Computed values

At the r²SCAN level, TlIrFeHf in F4̄3m, No. 216 shows an average volume per atom of 16.4 Å³ per atom.

According to LDA, CrTiSi₄C₆ in Pmm2, No. 25 (remark: doubtful) has an average volume per atom of 10.6 Å³ per atom.

At the SevenNet-0 (machine-learned potential) level, TiTaCN in P6̄m2, No. 187 shows an average volume per atom of 10.8 Å³ per atom.

At the GGA-PBEsol level, SnNi₂Zr in P6₃/mmc, No. 194 shows a heat of formation of -0.58 eV atom⁻¹.

According to r2SCAN+rVV10, SnHgK₂Se₄ in I4̄2m, No. 121 (+3% biaxial strain in the (001) plane) has an average volume per atom of 29.6 Å³ per atom. In the lab, unstrained SnHgK2Se4 (I-42m) shows a volume of 28.27 Å³/atom (diffraction).

At the PET-OMAD-S (machine-learned potential) level, InCuPtMg in F4̄3m, No. 216 (remark: without LO-TO splitting) shows a highest optical phonon frequency at Γ of 257 cm^-1.

According to LDA, Zn₄InMg₃Ca₂ in C222, No. 21 has an average volume per atom of 20.8 Å³ per atom.

According to GGA-PBEsol, Ba₂SSe in P4/mmm, No. 123 (remark: without LO-TO splitting) has a highest optical phonon frequency at Γ of 144 cm^-1.

At the r2SCAN+D3(BJ) level, PtSn₂Zr₂S₁₀ in P3̄m1, No. 164 shows a calculated lowest direct bandgap of 1.471 eV.

At the GGA-PBEsol level, AgBC4N4 in P-43m shows a lowest optical phonon frequency at Γ (imaginary shown as negative) of 54.88 cm^-1, an average high-frequency dielectric constant of 2.632, a zero-frequency electronic refractive index (directional average) of 1.622 and a double refraction (ne − no) of 0.000.

At the r²SCAN level, InCu₂ in Cmcm, No. 63 (at 8 GPa) shows a first-shell In bond distance (max.) of 3.375 Å and a relative volume change of -6.798 %.

At the PET-OMat-S (machine-learned potential) level, CuAuBaGe₂ in I4̄m2, No. 119 (remark: without LO-TO splitting) shows a highest optical phonon frequency at Γ of 173 cm^-1.

At the rev-vdW-DF2 level, antiperovskite Ca3SnO in Pm-3m (-1.5% uniaxial strain along [111]) shows a calculated band gap of 0.00 eV.

At the r²SCAN level, LaAg2Si2 in I4/mmm shows a phonon-limited basal-plane resistivity at 300 K of 14.51 uOhm cm, a 300 K lattice-scattering resistivity along c of 15.06 uOhm cm, an EPC constant λ of 0.242 and an electron mean free path at 300 K of 15.09 nm.

According to MACE-MPA-0 (machine-learned potential), In₄C₃ in R3̄m, No. 166 (remark: without LO-TO splitting) has a highest optical phonon frequency at Γ of 350 cm^-1.

According to HISS, YGeS in P4/nmm, No. 129 has an average volume per atom of 20.7 Å³ per atom.